DFT results

compound & symmetry & method & remark & volume [Å³/atom] & observed \\
\hline
Nb$_2$CN & No. 59 & PBEsol & - & 10.8 & - \\
Pt2Co5Ni & Immm & PBEsol & - & 11.8 & - \\
ZnO & No. 216 & PBE & - & 12.4 & ZnO (P63mc): volume = 11.90 Å³/atom (293 K, diffraction) \\
NbMo$_2$VO$_8$ & No. 35 & CHGNet 0.3.0 (machine-learned potential) & doubtful: it relaxed to a cell whose proportions differ from the given one's by over 8% & 11.9 & - \\
B20 CoGe & No. 198 & vdW-DF-cx & - & 12.2 & - \\
Ca2AuN & Cmcm & PBEsol+D3 & - & 18.8 & volume = 19.89 Å³/atom (diffraction) \\
GaBP2 & Pmc21 & r²SCAN & - & 15.6 & - \\
KAg3 & Pm-3m & RPBE & - & 25.2 & - \\